Computed values

formula	symmetry	case	method	theoretical band gap [eV]	observed
Ba₆Al₄(B₆O₁₃)(B₆O₁₄)(BO₃)₂	#2	-	B3LYP	6.4	-
Cs₂AgF₄	#64	r²SCAN-relaxed geometry	HSE06	2.4	Cs2AgF4 (phase not stated): optical gap = 2.2 eV (optical absorption)
rock-salt NaF	#225	-	BLYP	6.1	band gap = 11.6 eV (NaCl structure)
NiO	Fm-3m	-	PBE0	5.2	band gap = 3.72 eV
NaNO₂	#44	-	HSE06+D3	4.5	optical gap = 3.14 eV (293 K)
Ba₂BiFeS₅	#62	-	HSEsol	2.1	band gap = 1.28 eV (orthorhombic Pnma, powder, UV-vis-NIR absorption)
α-NaFeO2-type KBiSe₂	-	at the r2SCAN+rVV10 geometry	G0W0@PBE	1.8	band gap = 1.09 eV (powder, diffuse reflectance)
NH₆AsO₄	#122	-	PBE+D3	4.3	-
MnSiO₃ clinopyroxene	-	-	r2SCAN0	5.5	-
cubic BAs	#216	-	PBE+D3	1.2	band gap = 1.82 eV (zincblende)
Tl₄Ta₂S₁₁	#2	-	r2SCAN0	3.2	-
Y₂Mo₄O₁₅	#14	r²SCAN-relaxed geometry	r2SCAN0	5.8	band gap = 3.5 eV (monoclinic, powder, UV-vis diffuse reflectance)
tetragonal CsAuI₃ perovskite	#139	-	HSE06+D3	0.8	optical gap = 1.31 eV (distorted perovskite, optical reflectivity)
NiTa2O6	P42/mnm	-	B3LYP	4.6	-
sillenite-type Bi₁₂TiO₂₀	-	r²SCAN-relaxed geometry	HSE06	3.5	band gap = 3.1 eV (optical absorption edge)
CeOs₄P₁₂	#204	-	HSE06	0.1	optical gap = 0.3 eV (filled skutterudite, optical)